Computed values

NbLiS3 (#161) | PBE0@PBE | computed direct gap E_g,dir 2.619 eV
TaYBa2F12 (#21), uniaxial strain ∥ [010]: +1% | HSE06@PBE | computed E_gap 7.35 eV
NaO4I (#88), uniaxial strain ∥ [110]: -2.4% | CHGNet 0.3.0 (machine-learned potential) (remark: without LO-TO splitting) | highest Γ-point phonon frequency 759 1/cm [experimental value: unstrained NaO4I (I41/a): highest zone-centre phonon 847.3 cm⁻¹ (powder, 293 K, Raman)]
ordered Cd0.6Hg0.4Te (#160), at 1 gigapascals | Stillinger-Weber (force field) | average volume per atom 33.1 Å3/atom
HfTaN2 (P-6m2), +1.5% uniaxial strain along [0001], other dimensions held | DFT (PBEsol) | frequency of the lowest Γ-point optical mode (negative values denote imaginary frequencies) 111.3 1/cm
Co3Cu (#65), cell parameters taken from IrCo3 | DFT (PBE) | mean nearest-neighbor separation 2.561 Å | avg. NN distance at the Cu site (12 neighbors) 2.570 Å
Fe2SbTe (#187), uniaxial strain ∥ [0001]: -1.6% | DFT (PBEsol) | average transverse strain 0.503 %
CaMnCo4O8 (F-43m) | PBE+U | average volume per atom 10.5 Å3/atom
Sn2ZrS6 (#12), -2.25% (001) biaxial strain, out-of-plane dimension fixed | DFT-LDA | computed E_gap 0.65 eV
ZnGeN2 (#187), cell parameters taken from ZnSiN2 | r2SCAN+D3(BJ) | density of states within about 0.2 eV of the Fermi energy 0.256 states/eV per atom | average v_F 4.505 10⁵ m/s
Ca2OF2 (#65), at 3 gigapascals | r2SCAN meta-GGA | longest Ca bond length in the first coordination shell 2.428 Å | relative change in volume ΔV/V_0 -4.531 %
Ni6CSn2 (#189) | DFT (PBE) | DOS(E_F) 0.338 states/eV per atom | arithmetic mean of the Voigt and Reuss shear moduli 34.12 GPa | Hill-averaged Young's modulus 95.34 GPa | second-order elastic constant C11 179.5 GPa | second-order elastic constant C12 147.3 GPa | second-order elastic constant C13 134.4 GPa
EuZn2CSe (P3m1) | MACE-MPA-0 (machine-learned potential) | second-order elastic constant C44 37.11 GPa
Pb3GeSn2 (Imm2), +4.5% biaxial strain in the (010) plane, other dimensions held | r2SCAN meta-GGA | density of states within about 0.2 eV of the Fermi energy 0.214 states/eV per atom | average in-plane stress (tensile positive) 3.207 GPa
ScLa3O6 (#8) | DFT (PBEsol) | effective mass of electrons 2.73 m_0
RuCo2PtAl4 (Cmmm), -1.5% biaxial strain in the (001) plane, other dimensions held | SevenNet-0 (machine-learned potential) | energy relative to the unstrained structure 8.106 meV atom⁻¹ | average in-plane stress (tensile positive) -7.013 GPa
NiIr11 (#187), at 6 gigapascals | DFT (PBE) | relative change in volume ΔV/V_0 -1.721 %
ordered W0.5Mo0.5S2 (#187) | optB88-vdW | computed E_gap 0.88 eV [experimental value: W0.5Mo0.5S2 (alloy, P63/mmc): band gap 1.4 eV (photoluminescence at ambient conditions)]
SnBaN2C2S2Cl2 (#6), +0.8% isotropic strain within the (001) plane | DFT (PBEsol) | effective mass of electrons 0.86 m_0
Ta11MgSi8 (#83) | PET-OMat-S (machine-learned potential) | second-order elastic constant C44 123.3 GPa
MnIn2O5 (#36) | PBE+U | formation enthalpy -1.84 eV per atom
CdSe (Fm-3m) | PW91 | average volume per atom 23.6 Å3/atom [experimental value: CdSe (P63mc): volume 28.05 Å³/atom (diffraction)]
ZnPb2F6 (#71) | rev-vdW-DF2 | ρ_calc 7.215 g/cm³ | mean nearest-neighbor separation 2.231 Å | lattice constant a 4.201 Å | unit-cell parameter b 5.551 Å | cell parameter along the c axis 11.72 Å | avg. NN distance at the Pb site (6 neighbors) 2.511 Å
AgV6O15 (#8) | PBE+U | total magnetic moment per atom 0.04 μB/atom
natroxalate (NaCO2), +1% strain along [010], no Poisson relaxation | GLLB-SC (remark: doubtful: the differences between the cells may be largely numerical noise or rounding) | hole effective mass (harmonic mean over directions) 3.107 m_0
TiVO3 (R3c), +2% biaxial strain in the (10-10) plane, other dimensions held | DFT (PBE) | computed direct gap E_g,dir 0.571 eV
TaAl (Cmmm) | r2SCAN meta-GGA | frequency of the lowest Γ-point optical mode (negative values denote imaginary frequencies) 191.5 1/cm
SnGe2Se3 (#164), +2% isotropic strain within the (0001) plane | DFT (PBEsol) | ε_⊥ (normal to the (0001) plane) -1.829 %
Ti2CSi (R-3m), at 2 GPa | DFT-LDA | density of states within about 0.2 eV of the Fermi energy 0.462 states/eV per atom
Ni7Co2Fe3 (#115), -2.4% isotropic strain within the (001) plane | MEAM (force field) | average volume per atom 11.0 Å3/atom
CrNa6O5 (#63) | r2SCAN meta-GGA | largest on-site spin moment 2.110 Bohr magnetons
Cd2I3Cl (R-3m), -0.8% biaxial strain in the (0001) plane | PBEsol+D3(BJ) | effective mass of electrons 0.43 m_0